Simulation summary

| Compound | Space group | Theory | Mean atomic volume [A^3/atom] | experiment |
|---|---|---|---|---|
| Ti₂PdAl₃ | P6₃/mmc | r2SCAN | 15.7 | - |
| Fe₃₁Si | Fm-3m | r2SCAN | 11.7 | - |
| Y5Sb3 | P63/mcm | r2SCAN+rVV10 | 27.3 | - |
| TcFe5Ga4 | Pmmm | r2SCAN | 13.1 | - |
| Zn₁₅Sn₁₆BSb₃₂ | P-4 | PBEsol | 30.7 | - |
| Hf₁₅CdGe₁₆ | Cm | r2SCAN | 18.3 | - |
| TiV | P2₁/m | r2SCAN+rVV10 | 15.7 | - |
| MgCu₂ | Fd-3m | r2SCAN | 14.0 | volume 14.42 Å³/atom (diffraction) |